Q: What does PET-MAD-S 1.6 (machine-learned potential) give for cubic gallium monophosphide (GaP) (space group F4̄3m, #216) (constrained to the InP lattice) (remark: without LO-TO splitting)?
A: The top zone-centre optical mode is 263 cm⁻¹.
In the lab, unstrained GaP (zincblende, F-43m) shows a highest zone-centre phonon of 365 cm⁻¹ (quoted experimental phonon frequency).